N2O3 (P212121): theory against experiment

Volume: experiment: 14.18 Å³/atom (diffraction) | calculated: r2SCAN+D4 14.01 Å³/atom; r2SCAN+rVV10 13.18 Å³/atom; HSE06+D3 15.13 Å³/atom